Calculated properties

At the GGA-PBE level, BaLaGaO4 in I4mm (+1.5% uniaxial strain along [001]) shows a volume per atom of 15 Å^3/atom. Measurements on unstrained BaLaGaO4 (P212121) find a volume of 15.42 Å³/atom (diffraction).